Calculated properties

rMS-RPBEl gives Hg substituting for Au in PdAuAgCu [P4mm] (1 in 8) a density of states within about 0.4 eV of the Fermi level of 0.340 states/eV per atom.
r2SCAN gives Mg2Zn3Al2 [#12] a density of states within about 0.2 eV of the Fermi level of 0.288 states/eV per atom.
r²SCAN+SOC gives the (010) facet of La2YIn3Te6 [#12] (20.0 Å thick) (remark: doubtful: it includes the strain energy of another functional's geometry) a surface energy of 0.5 J/m².
PET-MAD-S 1.6 (machine-learned potential) gives NaB6C [Amm2] a volume of 8 Å³ per atom.
In experiments on bulk Po (β, simple rhombohedral, R-3m), the band gap is 0 eV (metallic, no gap). HSE12 gives the (11-20) facet of polonium (Po) [#166] (11.9 Å thick) a theoretical band gap of 0.0 eV.
PBEsol gives a neutral vacancy on the Cr sublattice in Nb5Cr [#65] (cell size N_atoms = 24) a density of states within about 0.4 eV of the Fermi level of 1.213 states/eV per atom.
r2SCAN gives the (0001) surface of Ti3Pd4In2 [P-3m1] (8.5 Å film) a density of states within about 0.2 eV of the Fermi level of 0.768 states/eV per atom and a spin polarisation near the Fermi level of -0.91 %.
Measurements on bulk SrZn2Ge2 (I4/mmm) find a band gap of 0 eV (metallic, no gap). HSE06 predicts that the (100) facet of SrZn2Ge2 [#129] (6.5 Å thick) has a theoretical band gap of 0.0 eV.
r2SCAN gives the (001) facet of CrNi2 [#139] (5.3 Å thick) a surface energy of 2.5 J/m².
PBEsol predicts that Si incorporated on the Al sublattice in MgCu2-type ScAl2 (1 in every 16 substituted) has a substitution energy of -0.2 eV.
HSE06 predicts that the (10-10) facet of Nb2Ru [#164] (11.7 Å thick) has a density of states within about 0.2 eV of the Fermi level of 0.609 states/eV per atom.
PET-OMAD-S (machine-learned potential) predicts that HfTi2Ge2 [#127] has an elastic constant C44 of 84.14 GPa, a Poisson's ratio (Hill average) of 0.234, a longitudinal speed of sound in a polycrystal of 5.290 km/s, a transverse speed of sound in a polycrystal of 3.117 km/s and an elastic Debye temperature of 404.2 K.
optB88-vdW predicts that Hf4Zr12AsP15 [I4/mmm] has a density of states within about 0.4 eV of the Fermi level of 0.452 states/eV per atom.
PBEsol predicts that the (110) facet of Sc2RhPd [#123] (6.8 Å thick) has a surface energy of 1.5 J/m².
r²SCAN+D3(BJ)-ATM gives magnesium orthogermanate (Mg2GeO4) [#70] a hole mass (harmonic mean over directions) of 1.501 m_e.
PBEsol predicts that the (100) facet of Pt4Ni5 [#139] (15.6 Å thick) has a surface energy of 2.5 J/m².
PET-OMat-S (machine-learned potential) gives the (001) facet of ZrCuGe [#62] (14.6 Å thick) a surface energy of 1.8 J/m².
r²SCAN+rVV10 predicts that a neutral Ti vacancy (13-fold site) in Ti4FeZn [P4/mmm] (24-atom cell, from the pure elements) has a defect formation energy of 3.9 eV.
r²SCAN+SOC gives the (110) surface of MoPt2Cu [P4/mmm] (7.8 Å film) (remark: doubtful: it includes the strain energy of another functional's geometry) a surface energy of 2.5 J/m².
HISS gives a neutral vacancy on the Mo sublattice (next to 2 Mo and 6 Nb) in Nb5W2Mo5 [#12] (cell size N_atoms = 36) a density of states within about 0.4 eV of the Fermi level of 0.528 states/eV per atom.
PBEsol gives the (100) facet of Hf3Si [#82] (10.8 Å thick) a surface energy of 2.2 J/m².
r²SCAN+D3(BJ) gives a nanosheet of SnPtS2Se2 [#12] (layer count 1) an energy of formation of -0.4 eV per atom.
PBEsol gives Sr2TiPtO6 [#87] an energy of formation of -2.4 eV per atom.
HSE06+D3 gives Hf3TiS4Se4 [#6] a volume of 23 Å³ per atom.
HSE06 predicts that Cu2Al3 [#69] has a density of states within about 0.4 eV of the Fermi level of 0.286 states/eV per atom.
r²SCAN+D3(BJ) predicts that the (100) facet of GeSiC [#119] (10.0 Å thick) has a surface energy of 1.5 J/m².
r2SCAN predicts that Ca6SeTeS4 [#5] (remark: doubtful) has a mean electron mass of 0.41 electron masses.
WC predicts that La4ZnCd2HgSi4 [#5] (remark: doubtful: it includes the strain energy of another functional's geometry) has an energy of mixing from La2ZnCdSi2 and La2CdHgSi2 in the Imm2 structure of -0.728 meV/atom.
r2SCAN gives the (100) facet of MnNi4Ge [#12] (3.7 Å thick) (remark: doubtful) a density of states within about 0.2 eV of the Fermi level of 0.620 states/eV per atom.
PBEsol predicts that V2Ru [#164] has a volume of 13 Å³ per atom.
optB88-vdW gives P substituting for S (site 3 of 4) in Hf3NbS8 [P-3m1] (1 in 24) a density of states within about 0.4 eV of the Fermi level of 0.325 states/eV per atom.
r²SCAN+D3(BJ) predicts that the (010) facet of Sc2HfPd3Ge3 [#38] (5.8 Å thick) has a surface energy of 2.1 J/m².